[rev-vdW-DF2] LiH3O2 in C2/m, +0.75% biaxial strain in the (001) plane: mean atomic volume = 7.6 Å³ per atom [experiment: unstrained LiH3O2 (C2/m): volume 7.59 Å³/atom (diffraction)]
[r²SCAN] KNa2PO4 in I-42m: mean atomic volume = 13.8 Å³ per atom
[PBE+U] FeRhF5 in C2/c: mean atomic volume = 13.8 Å³ per atom
[PET-MAD-S 1.6 (machine-learned potential)] palmierite-type Ba3V2O8, [1-100] axis strained uniaxially by +0.5%: mean atomic volume = 15.9 Å³ per atom [experiment: unstrained Ba3V2O8 (R-3m): volume 15.70 Å³/atom (diffraction)]
[optPBE-vdW] YCoZn4 in F-43m, at 5 GPa: mean atomic volume = 15.1 Å³ per atom
[r²SCAN] RuCu3Al3 in R3m, +2% uniaxial strain along [11-20]: mean atomic volume = 13.4 Å³ per atom
[PET-OMat-S (machine-learned potential)] VAu2 in Cmcm, -4.5% uniaxial strain along [100] (remark: doubtful): mean atomic volume = 16.5 Å³ per atom [experiment: unstrained VAu2 (Cmcm): volume 15.93 Å³/atom (diffraction)]
[r²SCAN] MnCo in Pnma: mean atomic volume = 10.1 Å³ per atom
[r²SCAN] MnBGe in P2_1/m: mean atomic volume = 10.6 Å³ per atom
[PBEsol] Li3NbO4 in I4/mmm: mean atomic volume = 8.9 Å³ per atom [experiment: Li3NbO4 (C2/m): volume 9.48 Å³/atom (300 K, diffraction)]
[MACE-MPA-0 (machine-learned potential)] LiTaO2 in P6_3/mmc: mean atomic volume = 9.9 Å³ per atom
[PBEsol] fluorite-type TiH2, [110] axis strained uniaxially by +2%: mean atomic volume = 7.0 Å³ per atom [experiment: unstrained TiH2 (Fm-3m): volume 7.25 Å³/atom (diffraction)]
[PET-MAD-S 1.6 (machine-learned potential)] MoNb6Au in Amm2: mean atomic volume = 17.7 Å³ per atom
[r²SCAN] InSb in Cmcm, P = 2 GPa: mean atomic volume = 27.1 Å³ per atom [experiment: InSb (F-43m) at ambient pressure: volume 33.98 Å³/atom (diffraction)]
[HSE06] layered perovskite K2SrTa2O7, [110] axis strained uniaxially by -1%: mean atomic volume = 14.3 Å³ per atom [experiment: unstrained K2SrTa2O7 (I4/mmm): volume 14.42 Å³/atom (diffraction)]
[mBEEF] Hf3Rh in Cmcm: mean atomic volume = 19.2 Å³ per atom
[r²SCAN+D3(BJ)] C14H12O8S4 in P-1, [100] axis strained uniaxially by +2.4%: mean atomic volume = 11.1 Å³ per atom [experiment: unstrained C14H12O8S4 (P-1): volume 11.43 Å³/atom (100 K, diffraction)]
[HSE06] hexagonal Y2O3 in P-3m1, [11-20] axis strained uniaxially by -2%: mean atomic volume = 13.4 Å³ per atom [experiment: unstrained Y2O3 (Ia-3): volume 14.89 Å³/atom (diffraction)]
[r²SCAN] PdTlSe in C2/m: mean atomic volume = 25.2 Å³ per atom
[PET-MAD-S 1.6 (machine-learned potential)] ZrIrNiSn in R3m: mean atomic volume = 16.7 Å³ per atom
[HSE06] InSbF6 in R-3: mean atomic volume = 17.6 Å³ per atom
[rev-vdW-DF2] 1T-TiS2 in P-3m1: mean atomic volume = 18.7 Å³ per atom [experiment: volume 19.14 Å³/atom (diffraction)]
[PET-MAD-S 1.6 (machine-learned potential)] TiMoCN in R3m, P = 9 GPa: mean atomic volume = 9.7 Å³ per atom
[PBEsol] TaRh3 in I4/mmm: mean atomic volume = 14.3 Å³ per atom [experiment: TaRh3 (Pm-3m): volume 14.38 Å³/atom (diffraction)]
[PBEsol] LaY3As4 in Cmmm: mean atomic volume = 25.0 Å³ per atom
[rVV10] ScOBr in Pmmn: mean atomic volume = 20.5 Å³ per atom [experiment: volume 20.36 Å³/atom (293 K, diffraction)]
[PBEsol] Sc4SiSe2S in Cmmm: mean atomic volume = 19.1 Å³ per atom
[r²SCAN] ordered Ge0.5Sn0.5S0.25Te0.625Se0.125 in P2/m, under biaxial strain of +1.5% in the (001) plane: mean atomic volume = 27.2 Å³ per atom
[LDA+U] NbO2 in Fmm2: mean atomic volume = 12.1 Å³ per atom [experiment: NbO2 (I41/a): volume 11.71 Å³/atom (diffraction)]
[r²SCAN] Pb3SeTe2 in Cmmm, P = 2 GPa: mean atomic volume = 29.0 Å³ per atom
[PET-MAD-S 1.6 (machine-learned potential)] ordered In0.8Ga0.2Sb in R-3m: mean atomic volume = 27.2 Å³ per atom
[PBEsol] VSn2 in Fddd: mean atomic volume = 19.6 Å³ per atom [experiment: volume 20.24 Å³/atom (diffraction)]